rhombohedral Pb13Bi10Te15 (R3m, #160) by r2SCAN+rVV10 => volume 34.3 Å³/atom
cubic CaHg2In (Fm-3m, #225) by r2SCAN+rVV10 => volume 23.8 Å³/atom
monoclinic NaBeSi3P5 (C2/c, #15) by r2SCAN+rVV10 => volume 19.0 Å³/atom
Cs2AgNbS4 (Fddd) by r2SCAN+rVV10 => volume 31.7 Å³/atom; vs measured: volume 32.21 Å³/atom (diffraction)
MnCo6B3 (P63mc) by DFT-r2SCAN => volume 9.2 Å³/atom
KBa3Al5SiO12Te (P2) by DFT-r2SCAN => volume 18.9 Å³/atom
triclinic Cs4Cd6S9 (P1, #1) by DFT-r2SCAN => volume 30.0 Å³/atom
monoclinic MgCdBe2Te4 (Pc, #7) by DFT-r2SCAN => volume 28.0 Å³/atom
monoclinic La4Ti26N39 (C2/m, #12) by DFT-r2SCAN => volume 12.4 Å³/atom
CuAlP4 (P21/c) by DFT-r2SCAN => volume 19.0 Å³/atom
monoclinic Rb4Fe16GeAsTe14 (Cm, #8) by DFT-r2SCAN => volume 26.5 Å³/atom
TaNi4Al3 (R-3m) by DFT-r2SCAN => volume 12.6 Å³/atom
Zr2MnAl3 (R-3m) by DFT-r2SCAN => volume 17.5 Å³/atom
orthorhombic BaSrGeO4 (Pnma, #62) by DFT-r2SCAN => volume 15.7 Å³/atom
La6GeTe5 (P-3m1) by rev-vdW-DF2 => volume 33.1 Å³/atom
orthorhombic platinum monogermanide (Cmc21, #36) by DFT-r2SCAN => volume 17.1 Å³/atom; vs measured: PtGe (Pnma): volume 16.08 Å³/atom (diffraction)